Computed values

We ran DFT-r2SCAN on chromium mononitride (CrN) in I4/mmm (+1% biaxial strain in the (110) plane) and found that its unit cell dimension a is 2.958 Å, its unit-cell parameter c is 4.185 Å, its mass per unit volume is 5.988 g/cc, its average nearest-neighbour interatomic distance is 2.078 Å, its minimum first-shell distance around N is 2.078 Å and its longest N bond length in the first coordination shell is 2.105 Å. Experiment gives unstrained CrN (cubic, Fm-3m) a density of 6.14 g/cm³ (theoretical).
We ran DFT-r2SCAN on the copper silicide Cu<sub>4</sub>Si in I4/m and found that its unit cell dimension a is 5.617 Å, its unit-cell parameter c is 3.667 Å, its mass per unit volume is 8.104 g/cc, its average nearest-neighbour interatomic distance is 2.469 Å, its minimum first-shell distance around Cu is 2.469 Å and its longest Cu bond length in the first coordination shell is 2.567 Å. In the lab, Cu4Si (phase not stated) shows a density of 7.53 g/cm³.
We ran HSE06+D3 on C<sub>4</sub>H<sub>5</sub>NO<sub>3</sub> in P2<sub>1</sub>2<sub>1</sub>2<sub>1</sub> (at 3 GPa) and found that its unit cell dimension a is 5.155 Å, its b is 6.798 Å, its unit-cell parameter c is 11.86 Å, its mass per unit volume is 1.839 g/cc, its average nearest-neighbour interatomic distance is 1.135 Å and its minimum first-shell distance around H is 1.008 Å. Experimentally, C4H5NO3 (P212121) has a = 5.427, b = 7.242, c = 12.445 Å (133 K, diffraction, on the paper's own axes).
When FeSbO4 in I41md (spins alternating (001) planes) is calculated with DFT-r2SCAN, the unit cell dimension a is 6.544 Å, the unit-cell parameter c is 6.179 Å, the mass per unit volume is 6.065 g/cc and the average nearest-neighbour interatomic distance is 1.979 Å. Experimentally, FeSbO4 (rutile, P42/mnm) has a density of 6 g/cm³ (powder).
We ran DFT-r2SCAN on In<sub>7</sub>NAs<sub>6</sub> in R3m (-1.6% biaxial strain in the (0001) plane) and found that its unit cell dimension a is 4.151 Å, its unit-cell parameter c is 73.09 Å, its mass per unit volume is 5.788 g/cc, its average nearest-neighbour interatomic distance is 2.520 Å, its minimum first-shell distance around N is 2.169 Å and its longest N bond length in the first coordination shell is 2.169 Å.
When the gallium aluminum phosphide Ga<sub>2</sub>AlP<sub>3</sub> in P3m1 is calculated with DFT-PBEsol, the unit cell dimension a is 3.852 Å, the unit-cell parameter c is 18.87 Å, the mass per unit volume is 3.551 g/cc and the average nearest-neighbour interatomic distance is 2.357 Å.
When intermetallic WNi<sub>5</sub>Al<sub>4</sub> in P4/mmm (-3% biaxial strain in the (001) plane) is calculated with DFT-r2SCAN, the unit cell dimension a is 2.713 Å, the unit-cell parameter c is 16.02 Å, the mass per unit volume is 8.242 g/cc, the average nearest-neighbour interatomic distance is 2.483 Å, the minimum first-shell distance around W is 2.633 Å and the longest W bond length in the first coordination shell is 2.713 Å.
We ran r2SCAN+D3(BJ) on AuCl3 in P21/c (at 1 GPa) and found that its unit cell dimension a is 6.300 Å, its b is 10.80 Å, its unit-cell parameter c is 6.147 Å, its mass per unit volume is 5.172 g/cc, its average nearest-neighbour interatomic distance is 2.282 Å and its minimum first-shell distance around Cl is 2.258 Å. As measured, AuCl3 (P21/c) has a = 6.57, b = 11.04, c = 6.44 Å (X-ray cell quoted from Acta Cryst. 11, on the paper's own axes). As measured, AuCl3 (monoclinic, P21/c) at ambient pressure has a density of 4.7 g/cm³ (298 K).
When intermetallic Ti<sub>8</sub>CoPd<sub>3</sub> in P4/mmm is calculated with DFT-PBEsol, the unit cell dimension a is 3.035 Å, the unit-cell parameter c is 19.68 Å, the mass per unit volume is 6.970 g/cc, the average nearest-neighbour interatomic distance is 2.676 Å, the minimum first-shell distance around Co is 2.583 Å and the longest Co bond length in the first coordination shell is 2.583 Å.
When intermetallic Co<sub>3</sub>Ga<sub>2</sub>Al in I4/mmm is calculated with DFT-PBEsol, the unit cell dimension a is 4.003 Å, the unit-cell parameter c is 17.04 Å, the mass per unit volume is 8.352 g/cc and the average nearest-neighbour interatomic distance is 2.449 Å.
We ran r2SCAN+D3(BJ) on SnSSe in P63mc (+2% biaxial strain in the (0001) plane) and found that its unit cell dimension a is 3.817 Å, its unit-cell parameter c is 12.04 Å, its mass per unit volume is 5.024 g/cc, its average nearest-neighbour interatomic distance is 2.649 Å, its minimum first-shell distance around S is 2.623 Å and its longest S bond length in the first coordination shell is 2.623 Å.
We ran r2SCAN+rVV10 on Mo2Se3Te in P3m1 and found that its unit cell dimension a is 3.366 Å, its unit-cell parameter c is 13.37 Å, its mass per unit volume is 7.043 g/cc and its average nearest-neighbour interatomic distance is 2.567 Å.
When VCo2Si3 in R3m (+0.5% uniaxial strain along [0001]) is calculated with DFT-r2SCAN, the unit cell dimension a is 3.738 Å, the unit-cell parameter c is 19.16 Å, the mass per unit volume is 5.438 g/cc, the average nearest-neighbour interatomic distance is 2.307 Å, the minimum first-shell distance around Si is 2.308 Å and the longest Si bond length in the first coordination shell is 2.742 Å.
When intermetallic Au<sub>2</sub>CoSn in F-43m is calculated with DFT-r2SCAN, the unit cell dimension a is 6.556 Å, the mass per unit volume is 13.47 g/cc and the average nearest-neighbour interatomic distance is 2.839 Å.
We ran DFT-HSE06 on the indium gallium arsenide In<sub>2</sub>Ga<sub>3</sub>As<sub>5</sub> in Cm and found that its unit cell dimension a is 13.69 Å, its b is 4.128 Å, its unit-cell parameter c is 10.14 Å, its mass per unit volume is 5.407 g/cc, its average nearest-neighbour interatomic distance is 2.495 Å and its ∠(a, c) of the conventional cell is 119.3 deg.
We ran DFT-HSE06 on Sr<sub>3</sub>Al<sub>3</sub>Si<sub>2</sub>SbO<sub>14</sub> in P321 (-0.75% biaxial strain in the (0001) plane) and found that its unit cell dimension a is 8.165 Å, its unit-cell parameter c is 5.047 Å, its mass per unit volume is 4.250 g/cc, its average nearest-neighbour interatomic distance is 1.809 Å, its minimum first-shell distance around Sb is 1.974 Å and its longest Sb bond length in the first coordination shell is 1.974 Å.